Measurements on In0.5Al0.5P (zincblende random alloy, F-43m) find a smallest direct gap of 2.6 eV (film, low-temperature optical absorption). We ran GW (G₀W₀@PBE) on AlInP<sub>2</sub> (P-4m2, tetragonal) (under uniaxial strain of -0.5% in the [001] direction) and found that its calculated direct band gap is 2.434 eV. Measurements on BaTe (Fm-3m) find a volume of 42.62 Å³/atom (diffraction). When B1 barium monotelluride is calculated with rSCAN, the V/N is 44.0 A^3/atom. When BiNaCs<sub>2</sub>I<sub>6</sub> (P4/mmm, tetragonal) (P4/mmm atomic arrangement with 33% mixed pairs) is calculated with PBEsol+D3 (remark: doubtful: the gap is so narrow that the bands may be crossed or inverted), the calculated electronic band gap is 0.11 eV. When Zr<sub>4</sub>HfCN<sub>4</sub> (R3m, rhombohedral) (+3% biaxial strain parallel to (0001)) is calculated with PET-MAD-S 1.6 (machine-learned potential), the E<sub>strain</sub> is 27.19 meV/atom and the mean biaxial stress (tension positive) is 11.73 GPa. We ran DFT (LDA) on HgZnSSe (P3m1) (+0.8% biaxial strain in the (0001) plane) and found that its calculated electronic band gap is 0.00 eV. When C<sub>5</sub>Si (P3m1, trigonal) (+1.5% biaxial strain parallel to (0001)) is calculated with DFT (r2SCAN), the hole effective mass m<sub>h</sub>* harmonically averaged over directions is 0.484 m_e, the E<sub>strain</sub> is 7.713 meV/atom and the mean biaxial stress (tension positive) is 11.34 GPa. We ran DFT (PBE) on LaYCo8B2 (P6/mmm) and found that its V/N is 12.7 A^3/atom. We ran HSE06@PBE on dolomite MgCaC<sub>2</sub>O<sub>6</sub> (-2.4% biaxial strain parallel to (0001)) and found that its calculated direct band gap is 7.668 eV.